Crystal  Symmetry  Functional  Result  observed
GaV4S8  F-43m  r²SCAN  spin magnetic moment of V 1.15 μB  GaV4S8 (R3m): ordered moment = 0.3 μB (for V, the larger of two sites' moments, at 1.5 K, by neutron diffraction, on a powder)
C40 VSi2  P6422  B3LYP  spin magnetic moment of V 0.29 μB  -
BaV$_6$O$_{11}$  P6$_3$/mmc, no. 194  PBE0  spin magnetic moment of V 1.53 μB  -
A15 V3Si  Pm-3n  SCAN  spin magnetic moment of V 0.20 μB  -
D022 VAl3  I4/mmm  HSE  spin magnetic moment of V 0.00 μB  -
Magnéli phase V5O9  P-1  RPBE  spin magnetic moment of V 1.30 μB  -
rock salt vanadium monoxide  -  r2SCAN+D4  spin magnetic moment of V 2.04 μB  -
lacunar spinel AlV$_4$S$_8$  F$\bar{4}$3m, no. 216  HSEsol  spin magnetic moment of V 1.60 μB  -
NaV2O5  Pmmn  DFT-LDA  spin magnetic moment of V 0.00 μB  -
full-Heusler Ru$_2$VSi  -  AM05  spin magnetic moment of V 0.68 μB  -
hexavanadium tridecaoxide  C2/m, no. 12  B3LYP  spin magnetic moment of V 0.81 μB; spin magnetic moment of O 0.20 μB  -